Simulation summary

HSE06@PBE predicts that Ge2NI (space group Pmn21) has a calculated band gap Eg of 1.25 eV.
r²SCANh predicts that a sheet of ZrSSe (space group Cm) (1 layer) has a calculated band gap Eg of 1.63 eV. Experiment gives bulk ZrSSe (alloy, P-3m1) a band gap of 1.32 eV (optical absorption).
optB86b-vdW gives ordered KTa0.5Nb0.5O3 (space group P4/mmm) a calculated band gap Eg of 1.77 eV. Experiment gives KTa0.5Nb0.5O3 (alloy) a band gap of 3.6 eV.
PBE predicts that CdSeO4 (cadmium selenate) (space group Cmcm) has a calculated band gap Eg of 1.75 eV.
r²SCAN+SOC predicts that the (010) surface of Si6C3SnGe2 (space group Cm) (16.2 Å film) has a calculated band gap Eg of 0.00 eV.
MS2 predicts that ordered Cd0.75Zn0.25Se (space group P-43m) has a calculated band gap Eg of 0.95 eV.
PBE predicts that ordered Hf0.75Zr0.25O2 (space group P1) has a calculated band gap Eg of 4.07 eV.
HSE06@PBE predicts that a 2D sheet of BN (boron nitride) (space group P-6m2) (4 layers thick) has a calculated band gap Eg of 5.68 eV. Experimentally, BN (P-6m2) has an optical gap of 5.83 eV (film, 1 layer, UV-vis absorption).
r2SCAN gives a (010) slab of Nb2TaN3 (space group Amm2) (film thickness 8.9 Å) a calculated band gap Eg of 0.00 eV.
HSE06 predicts that a (11-20) slab of ordered In0.5Al0.5As0.5Sb0.5 (space group P3m1) (film thickness 6.5 Å) has a calculated band gap Eg of 1.24 eV.
HSE06@PBE gives a (001) slab of ordered Ge0.5Si0.5O2 (space group C2) (film thickness 12.7 Å) a calculated band gap Eg of 4.78 eV.
LDA gives a (010) slab of Ti2ZrN3 (space group Immm) (film thickness 6.6 Å) a calculated band gap Eg of 0.00 eV.
PBE0@PBE predicts that Hf3SiO8 (space group Immm) has a calculated band gap Eg of 5.36 eV.
PBE predicts that a (11-20) slab of ZnCuSe2 (space group R3m) (film thickness 7.8 Å) has a calculated band gap Eg of 0.00 eV.
r2SCAN predicts that Sn3Cd3Ni2PtAg (space group Pm) has a calculated band gap Eg of 0.00 eV.
HSEsol gives a (010) slab of ordered Si0.5Ge0.5 (space group Cm) (H-passivated thin film, t = 4.0 Å) a calculated band gap Eg of 2.77 eV. As measured, Si0.5Ge0.5 (alloy, amorphous) has an optical gap of 1.45 eV (film, hydrogenated a-Si,Ge:H, about 50 at.% Ge, glow discharge, Tauc plot).
MS2 predicts that the (110) surface of chalcopyrite CuGaSe2 (space group I-42d) (5.9 Å film) has a calculated band gap Eg of 0.67 eV. When bulk CuGaSe2 (chalcopyrite, I-42d) is measured, the band gap is 1.68 eV (300 K).
PBE+D3(BJ) gives the (10-11) surface of B6P (space group R-3m) (9.5 Å film) a calculated band gap Eg of 0.00 eV. Experimentally, bulk B6P (rhombohedral, R-3m) has a band gap of 3.4 eV (298 K, indirect).
r2SCAN predicts that AlNaK2AsP (space group Ima2) has a calculated band gap Eg of 1.73 eV.
r²SCAN+D3(BJ)-ATM gives a 2D sheet of CuSnO2 (space group P4mm) (4 layers thick) a calculated band gap Eg of 0.00 eV.
PBEsol predicts that VTa2TiO8 (space group P2/m) has a calculated band gap Eg of 0.00 eV.
PBE predicts that the (11-20) surface of GeSi2 (space group P-3m1) (7.8 Å film, hydrogen-capped) has a calculated band gap Eg of 1.20 eV.
PBEsol gives the (110) surface of InGaP2 (space group Pmn21) (7.1 Å film) a calculated band gap Eg of 0.98 eV. In experiments on bulk InGaP2 (phase not stated), the band gap is 1.8 eV.
LDA predicts that Hg3Ca2Sr (space group P-3m1) has a calculated band gap Eg of 0.00 eV.
PBEsol predicts that ordered InTe0.5S0.5 (space group Pmn21) (remark: doubtful: the k-points may have missed a band edge, or a crossing of bands) has a calculated band gap Eg of 0.46 eV.
PBE predicts that the (311) surface of Cu (space group Fm-3m) (12.8 Å film) has a calculated band gap Eg of 0.00 eV. Experimentally, bulk Cu (Fm-3m) has a band gap of 0 eV (a metal, no gap).
PBEsol predicts that ordered ZnS0.4Se0.4Te0.2 (space group Imm2) has a calculated band gap Eg of 1.08 eV.
PBE predicts that a (010) slab of ordered Ge0.5Sn0.5O2 (space group Cmmm) (film thickness 10.0 Å) has a calculated band gap Eg of 0.84 eV.
revPBE gives LaSO (space group Cmce) a calculated band gap Eg of 1.49 eV. Experiment gives it a band gap of 2.56 eV (powder, diffuse reflectance).
PBE predicts that GeSi5 (space group P3m1) has a calculated band gap Eg of 0.57 eV.
PBEsol gives a (001) slab of Al4Ni3 (space group C2/m) (film thickness 4.6 Å) a calculated band gap Eg of 0.00 eV.
GLLB-SC predicts that a (010) slab of ordered Sn0.5Si0.5O2 (space group Cmmm) (film thickness 6.5 Å) has a calculated band gap Eg of 3.75 eV.